Calculated properties

r²SCAN predicts that hexagonal RuOs in P-6m2 has a ρ of 17.59 g/cm³, a ΔE vs. competing phases of 3 meV atom⁻¹, an atomization energy per atom of 7.22 eV/atom and an electronic DOS g(E_F) of 0.67 per eV per atom.

HSE gives orthorhombic BeGeN2 in Pna21 a computed direct gap E_g^dir of 5.03 eV. As measured, BeGeN2 (Pmc21) has a band gap of 4.9 eV (powder, diffuse reflectance).

r2SCAN+rVV10 gives monoclinic Zr4AsTe5 in C2/m a net magnetic moment μ of 0.0 μB/atom.

r²SCAN predicts that the hexagonal Zr5ZnSn3(0001) surface in P63/mcm has a surface formation energy of 1.6 J m-2.